1. tetragonal RbAgC2 (P4/mmm): DFT (LDA) (remark: without LO-TO splitting) highest zone-center phonon 1998 cm-1 [measured: highest zone-centre phonon 1961 cm⁻¹ (powder, Raman)]